Y2LuFeO [P4/mmm], at 15 GPa; TASK; magnetic moment: 0.39 μB/atom
dhcp palladium; DFT-PBEsol; mean Fermi velocity: 2.376 10⁵ m/s; shear modulus (Hill average): 49.08 GPa; Young's modulus (Hill average): 136.4 GPa; energy relative to the fcc structure: 12.91 meV/atom; Poisson's ratio (Hill average): 0.389; longitudinal speed of sound in a polycrystal: 4.736 km/s [experiment: Pd (Fm-3m): shear modulus 44.1 GPa (polycrystal, 293 K), Poisson's ratio 0.375; Pd (fcc, Fm-3m): Young's modulus 123 GPa, longitudinal speed of sound 4540 m/s (293 K)]
Ti4Ta4CrMo [P-1], -1.2% biaxial strain in the (001) plane; DFT (r2SCAN); longest distance from Ti to its first shell of neighbours: 3.410 Å; strain normal to the (001) plane: 1.113 %
Ti3VW2Rh3Ga3 [Imm2]; HISS (remark: not the ground state); magnetic moment: 0.57 μB/atom
V2RhSi2 [P4/mbm]; WC (remark: doubtful: it includes the strain energy of another functional's geometry); formation energy: -0.58 eV/atom
spinel nickel germanate; optB88-vdW+U; volume: 10.1 Å³/atom
In4Sb3Se [Pmm2]; DFT-PBEsol; bulk modulus: 55 GPa
Mo4IrRh3 [I4/mmm]; PET-OMAD-S (machine-learned potential); bulk modulus: 269 GPa
CaLaPd [Cmcm]; vdW-DF-cx; volume: 30.0 Å³/atom
CaCu4P2 [R-3m], +0.5% biaxial strain in the (0001) plane; PET-OMAD-S (machine-learned potential) (remark: without LO-TO splitting); highest zone-center phonon: 297 cm-1
NbW3 [P4/mmm]; SOGGA; elastic Debye temperature: 371.9 K
ordered W0.75Mo0.25Ta2 [Immm]; r2SCAN+SOC; density of states within about 0.4 eV of the Fermi level: 0.940 states/eV per atom
ScPdAuSn [F-43m]; r2SCAN+SOC; formation energy: -0.74 eV/atom
Si4CGe3 [P3m1]; DFT (r2SCAN); lowest optical phonon at the zone centre (negative if imaginary): 65.46 cm⁻¹
SnPb3O6 [R3]; SevenNet-0 (machine-learned potential); shear modulus (Hill average): 12.80 GPa; Young's modulus (Hill average): 33.95 GPa; highest zone-centre vibration of the computed cell: 491.5 cm⁻¹; Poisson's ratio (Hill average): 0.326; longitudinal speed of sound in a polycrystal: 2.598 km/s; transverse speed of sound in a polycrystal: 1.320 km/s
CsKLi2Cl4 [Cmmm]; MACE-MPA-0 (machine-learned potential); highest zone-centre vibration of the computed cell: 199.9 cm⁻¹
PtRh2Cu [Cmmm]; r2SCAN+SOC; volume: 13.7 Å³/atom
YInGaAlAs4 [Pm]; DFT (r2SCAN) (remark: doubtful); static dielectric constant: 13.1
MnAl2 [P4/mmm]; PET-OMat-S (machine-learned potential) (remark: without LO-TO splitting); highest zone-center phonon: 390 cm-1
RuCu3Al4 [P4/mmm]; DFT-PBEsol; volume: 13.0 Å³/atom
Zr4CdGa [I422], -2% uniaxial strain along [110]; DFT-PBEsol; volume: 20.6 Å³/atom
In4Al3P6As [Cm]; DFT (r2SCAN); mean distance from the As site to its 4 nearest neighbours: 2.540 Å
Sr2RuGa [R3m], at 1.5 GPa; HSEsol; lowest optical phonon at the zone centre (negative if imaginary): 76.83 cm⁻¹
Li2Ba2ZrSe3S2 [C2/m]; DFT (LDA); theoretical band gap: 0.56 eV
Cd7S5Te2 [R3m]; DFT (r2SCAN) (remark: doubtful: the gap is so narrow that the bands may be inverted); hole mass (harmonic mean over directions): 0.271 m_e
SrMgSn3 [I-4m2]; SevenNet-0 (machine-learned potential); lowest optical phonon at the zone centre (negative if imaginary): 26.98 cm⁻¹
ordered CdS0.5Te0.5 [R3m]; DFT-PBEsol; volume: 29.2 Å³/atom
Sn4Ge2SeTe5 [P3m1]; DFT (r2SCAN) (remark: without LO-TO splitting); highest zone-center phonon: 163 cm-1
scheelite zirconium germanate, -0.75% biaxial strain in the (001) plane; DFT (r2SCAN); energy relative to the unstrained cell: 1.786 meV/atom; mean in-plane stress, positive in tension: -3.665 GPa
tetragonal VIr; PET-MAD-S 1.6 (machine-learned potential); volume: 13.7 Å³/atom [experiment: volume 13.79 Å³/atom (diffraction)]
TaNb2Pd3 [P4/mmm]; DFT (r2SCAN); theoretical band gap: 0.00 eV
CsRbS2 [Imm2]; DFT-PBEsol; bulk modulus: 15 GPa